Simulation summary

Q: What does rev-vdW-DF2 give for B27 TiSi (remark: doubtful: it includes the strain energy of another functional's geometry)?
A: The formation energy is -0.8 eV/atom.
Experimentally, it has a formation enthalpy of -143 kJ/mol (mass spectrometry).

Q: What does DFT-PBE give for HgZnSe2 (11-20) (space group R3m, no. 160) (6.3 Å film)?
A: The computed band-gap energy is 1.2 eV.

Task: estimate the DFT-PBE result for InGa4P3As2 (space group R3m, no. 160) (remark: without LO-TO splitting).
Answer: maximum zone-center phonon frequency (no LO-TO splitting) 354 cm⁻¹

Q: What does DFT-PBE give for MgGeSi2N4 (space group I-4, no. 82)?
A: The average volume per atom is 12 Å³/atom.

Task: estimate the EAM (force field) result for CoPtNi (space group P3m1, no. 156).
Answer: elastic stiffness coefficient c44 53.78 GPa, Voigt-Reuss-Hill Poisson ratio ν_VRH 0.360, longitudinal wave speed cL in a polycrystal 4.316 km/s, speed of sound (shear waves, polycrystal) 2.019 km/s and Debye characteristic temperature from elastic data 293.9 K

Q: What does PBE0@PBE give for an isolated sheet of MgPbO2 (space group P4mm, no. 99) (1 layer)?
A: The computed band-gap energy is 3.8 eV.

Task: estimate the GFN1-xTB (tight binding) result for Al3Ga3P2As3Sb (space group Cm, no. 8).
Answer: bulk modulus K 64 GPa

Q: What does PET-OMat-S (machine-learned potential) give for the (010) surface of TlTaS3 (space group Pnma) (3.5 Å film)?
A: The specific surface energy is 0.1 J m⁻².